Computed values

With BEEF-vdW, we obtain for SrCaFeGeO6 (space group F-43m) (on the lattice of SrCaFeSnO6) a power reflection coefficient at 589 nm of 32.53 %, a 589 nm refractive index of 1.431, an Im(ñ) at 589 nm of 1.604, a 193 nm refractive index of 2.031 and an Im(ñ) at 193 nm of 0.800.
With DFT (LDA), we obtain for MnCo (space group P4/mmm, #123) a mean atomic volume of 9.8 Å³/atom.
Calculations on In5Br4I (space group C2/m) with DFT (LDA) yield a calculated direct gap E_g,dir of 1.110 eV.
Calculations on CoZr4Si4 (space group C2/m, #12) with DFT-PBEsol yield an electronic density of states near the Fermi level (within about 0.2 eV) of 0.395 states/eV per atom.
With r2SCAN+rVV10, we obtain for Pb3Si13 (space group R3m) (at 6 GPa) an electronic density of states near the Fermi level (within about 0.4 eV) of 0.137 states/eV per atom.
Calculations on gold (ε_[110] = -2.4%, uniaxial) with MS1 yield an electronic density of states near the Fermi level (within about 0.2 eV) of 0.279 states/eV per atom and an avg. Fermi velocity v_F of 13.66 10⁵ m/s.
Calculations on cubic perovskite barium zirconate with DFT-PBEsol yield a static dielectric constant κ of 74.9. When it is measured, the static permittivity is 36 (cubic perovskite, ceramic, 300 K, dielectric spectroscopy).
With rev-vdW-DF2, we obtain for HfWTe4 (space group Cm, #8) (remark: doubtful: it includes the strain energy of another functional's geometry) a ΔE_f of -0.30 eV atom⁻¹.
With MACE-MPA-0+D3(BJ) (machine-learned potential), we obtain for MgIn2Se4 (space group I-4) a ΔE_f of -0.75 eV atom⁻¹.
Calculations on C10H12N2O8S2 (space group P-1) (+2% biaxial strain in the (001) plane, other dimensions held) with HSE06+D3 yield a calculated band gap of 5.09 eV.
With hybrid DFT (HSE06), we obtain for Ba4SbTe2I (space group Cmme, #67) a calculated band gap of 0.95 eV.
With DFT-PBEsol, we obtain for Co2Pd3Ru (space group P3m1, #156) a power reflection coefficient at 589 nm of 75.53 %, a 589 nm refractive index of 2.195, an Im(ñ) at 589 nm of 5.067, a 193 nm refractive index of 0.893 and an Im(ñ) at 193 nm of 1.891.
With HSE12s, we obtain for Au6BBi2 (space group Fm-3m, #225) (remark: doubtful) an electronic density of states near the Fermi level (within about 0.2 eV) of 0.411 states/eV per atom.
With DFT-PBEsol, we obtain for NiLa3O (space group Pm-3m, #221) an electronic density of states near the Fermi level (within about 0.2 eV) of 1.327 states/eV per atom.
With DFT (r2SCAN), we obtain for Hf2CrNi (space group P4/mmm) (on the lattice of Hf2CrPt) a bulk modulus B_0 of 108 GPa.
With DFT-PBEsol, we obtain for Pb4MgS3Se2 (space group I4/mmm, #139) a G_Hill of 24.82 GPa, a VRH Young's modulus of 64.24 GPa, an elastic stiffness c11 of 92.03 GPa, an elastic stiffness c12 of 52.35 GPa and an elastic stiffness c13 of 14.16 GPa.
Calculations on Bi2Te3-type indium(III) telluride (at 1 GPa) with PBEsol+D3(BJ) yield an electronic density of states near the Fermi level (within about 0.2 eV) of 0.284 states/eV per atom.
With r2SCAN+D3(BJ), we obtain for ZrV3S8 (space group R-3m, #166) a mean atomic volume of 19.2 Å³/atom.
Calculations on lithium hexafluorostannate (space group P321, #150) (under biaxial strain of +1% in the (10-10) plane) with hybrid DFT (HSE06) yield a calculated band gap of 7.98 eV.
Calculations on Ni3AgSb2Bi (space group Cm, #8) with PBEsol+DMFT yield a calculated band gap of 0.00 eV.
Calculations on La2NiVO6 (space group R-3) (at 4.5 GPa) with DFT (r2SCAN) yield a highest spin moment of any atom of 1.633 μB.
With GW (G0W0 from r2SCAN), we obtain for Li2LaSbTe3S (space group Pm) a calculated direct gap E_g,dir of 2.040 eV.
With hybrid DFT (HSE06), we obtain for HfPbLa2O6 (space group R3, #146) a calculated direct gap E_g,dir of 4.267 eV and a median of the energy distribution of optical transitions of 9.022 eV.
With DFT (r2SCAN), we obtain for orthorhombic lanthanum tantalate (ε_[100] = +1.5%, uniaxial) an E(ε) − E(0) of 2.992 meV/atom and a uniaxial stress σ (positive in tension) of 4.758 GPa.